- Ti$_{2}$TaMoNb$_{2}$C$_{6}$ (C2, #5), (001) plane strained biaxially by -1.5%, remaining dimensions unchanged: PET-MAD-S 1.6 (machine-learned potential) (remark: without LO-TO splitting) highest-frequency Γ mode without LO–TO splitting 705 cm-1
- SrPbHf$_{2}$O$_{6}$ (Imm2, #44): SevenNet-0+D3(BJ) (machine-learned potential) (remark: without LO-TO splitting) highest-frequency Γ mode without LO–TO splitting 795 cm-1
- IrCo$_{2}$Si$_{3}$ (P4/mmm, #123): PBEsol (remark: without LO-TO splitting) highest-frequency Γ mode without LO–TO splitting 420 cm-1
- CdO (R3m, #160): r2SCAN (remark: without LO-TO splitting) highest-frequency Γ mode without LO–TO splitting 465 cm-1; vs measured: CdO (rocksalt, Fm-3m): highest zone-centre phonon 262 cm⁻¹ (infrared measurements)
- SnSi$_{6}$C (P3m1, #156): GFN1-xTB (tight binding) (remark: without LO-TO splitting) highest-frequency Γ mode without LO–TO splitting 501 cm-1
- Nb2Pd (I4/mcm), -1.6% biaxial strain in the (001) plane: r2SCAN (remark: without LO-TO splitting) highest-frequency Γ mode without LO–TO splitting 291 cm-1
- ZnS (P3m1, #156), biaxial ε$_{∥}$ = -1%, (11-20) plane: PBEsol (remark: without LO-TO splitting) highest-frequency Γ mode without LO–TO splitting 344 cm-1; vs measured: unstrained ZnS (F-43m): highest zone-centre phonon 276.9 cm⁻¹ (inelastic neutron scattering at room temperature)
- MgBe$_{2}$ZnS$_{4}$ (P-42m, #111), biaxial ε$_{∥}$ = -1%, (001) plane: SOGGA (remark: without LO-TO splitting) highest-frequency Γ mode without LO–TO splitting 575 cm-1
- Zr$_{4}$N$_{2}$TeSe (P-6m2, #187): PBEsol (remark: without LO-TO splitting) highest-frequency Γ mode without LO–TO splitting 509 cm-1
- Mo$_{2}$Ru$_{3}$Ni (P-6m2, #187), +2.25% [11-20]/[1-100] shear strain: SevenNet-l3i5 (machine-learned potential) (remark: without LO-TO splitting) highest-frequency Γ mode without LO–TO splitting 236 cm-1
- CoB (Pnma, #62): PBEsol (remark: without LO-TO splitting) highest-frequency Γ mode without LO–TO splitting 721 cm-1
- Sc$_{3}$ZnGa$_{3}$Ge$_{2}$ (P-62m, #189): MACE-MPA-0 (machine-learned potential) (remark: without LO-TO splitting) highest-frequency Γ mode without LO–TO splitting 239 cm-1
- K$_{2}$LiIrCl$_{6}$ (I4/m, #87): HSE06 (remark: without LO-TO splitting) highest-frequency Γ mode without LO–TO splitting 333 cm-1
- Zr$_{3}$TiIn$_{2}$C$_{2}$ (P3m1, #156): PBEsol (remark: without LO-TO splitting) highest-frequency Γ mode without LO–TO splitting 602 cm-1
- Al2PAs (P3m1), -2.4% biaxial strain in the (0001) plane: PET-OMAD-S (machine-learned potential) (remark: without LO-TO splitting) highest-frequency Γ mode without LO–TO splitting 430 cm-1
- Al$_{3}$BP$_{3}$Sb (P3m1, #156): r2SCAN (remark: without LO-TO splitting) highest-frequency Γ mode without LO–TO splitting 567 cm-1